Simulation summary

When Ca3Ga3Si2SbO14 in P321 is calculated with PBEsol, the mean atomic volume is 12 Å³ per atom. We ran PET-MAD-S 1.6 (machine-learned potential) on Cs3RbNa2BiAs in P3m1 and found that its mean atomic volume is 43 Å³ per atom. We ran PET-OMat-S (machine-learned potential) on Ta2Ir3Co3 in Pm and found that its mean atomic volume is 14 Å³ per atom. We ran r2SCAN on Sr2Sc2Se5 in Ima2 and found that its mean atomic volume is 29 Å³ per atom. We ran rigid-ion Morse (force field) on ordered Sn0.25Ge0.75O2 in C2/m and found that its mean atomic volume is 10 Å³ per atom. We ran MACE-MPA-0 (machine-learned potential) on Mn4PdNi in Amm2 and found that its mean atomic volume is 12 Å³ per atom. When Cu2SiSeS2 in Cc is calculated with LDA, the mean atomic volume is 18 Å³ per atom. We ran AM05 on Ru2NiAl3 in P4/mmm (+0.8% axial strain in the [001] direction) and found that its mean atomic volume is 13 Å³ per atom. When Li3MgO in Pm-3m is calculated with MACE-MPA-0 (machine-learned potential), the mean atomic volume is 14 Å³ per atom. We ran r2SCAN on MnAs2O6 in P-31m and found that its mean atomic volume is 10 Å³ per atom. When Ca2CoZn2 in Immm is calculated with PBEsol, the mean atomic volume is 20 Å³ per atom. We ran optB88-vdW on kotulskite (PdTe) in P6_3/mmc and found that its mean atomic volume is 23 Å³ per atom. In experiments on it, the volume is 21.17 Å³/atom (diffraction). When C6F4I2 in P2_1/c is calculated with PET-MAD-S 1.6+D3(BJ) (machine-learned potential), the mean atomic volume is 18 Å³ per atom. In the lab, it shows a volume of 17.39 Å³/atom (180 K, diffraction). We ran MACE-MPA-0 (machine-learned potential) on Pb2LaNbO6 in C2/m and found that its mean atomic volume is 16 Å³ per atom. We ran PBEsol on Nb3W3Ga2 in R32 (+1% (11-20) biaxial strain) and found that its mean atomic volume is 16 Å³ per atom. When Rb2LiRhF6 in Fm-3m is calculated with PET-MAD-S 1.6+D3(BJ) (machine-learned potential), the mean atomic volume is 14 Å³ per atom. When K2PuCl6 in C2/m is calculated with PET-OMat-S (machine-learned potential), the mean atomic volume is 34 Å³ per atom. As measured, K2PuCl6 (C2/m) has a volume of 31.14 Å³/atom (diffraction). We ran vdW-DF3-opt1 on Se2F in C2/m and found that its mean atomic volume is 19 Å³ per atom. When ordered PbSe0.4S0.4Te0.2 in Immm is calculated with PET-OMat-S (machine-learned potential), the mean atomic volume is 30 Å³ per atom. We ran HSE06 on N-Nb2O5 (-2.4% (001) biaxial strain) and found that its mean atomic volume is 13 Å³ per atom. As measured, unstrained Nb2O5 (C2/c) has a volume of 11.91 Å³/atom (diffraction). We ran r2SCAN on SrRuCuZn in R3m and found that its mean atomic volume is 21 Å³ per atom. When MgLaIrGe2 in I-4m2 (+2.4% axial strain in the [001] direction) is calculated with r2SCAN, the mean atomic volume is 20 Å³ per atom. We ran r2SCAN on Ca4Sn2S3O5 in Pm and found that its mean atomic volume is 18 Å³ per atom. When Nb2PtPd3 in Pmm2 is calculated with r2SCAN, the mean atomic volume is 16 Å³ per atom. We ran PET-OMAD-S (machine-learned potential) on D019 Ti3Sn in P63/mmc (-2% biaxial strain in the (0001) plane) and found that its mean atomic volume is 17 Å³ per atom. We ran HISS on CuZnGa2 in Cmcm and found that its mean atomic volume is 16 Å³ per atom. We ran PBEsol on Ti6PdSn in P3 and found that its mean atomic volume is 16 Å³ per atom. When Yb2PdAuSb2 in P-4m2 is calculated with SevenNet-l3i5 (machine-learned potential), the mean atomic volume is 25 Å³ per atom. When double perovskite Sr2AlTaO6 in Fm-3m (+1% (110) biaxial strain) is calculated with r2SCAN, the mean atomic volume is 12 Å³ per atom. When ordered Sn0.6Ge0.4 in Imm2 is calculated with r2SCAN, the mean atomic volume is 30 Å³ per atom. When V5AuC2 in Immm is calculated with HSE06, the mean atomic volume is 12 Å³ per atom. We ran PET-OMat-S (machine-learned potential) on CaCePd2As2 in Pmma (-2.4% uniaxial strain along [001]) and found that its mean atomic volume is 21 Å³ per atom.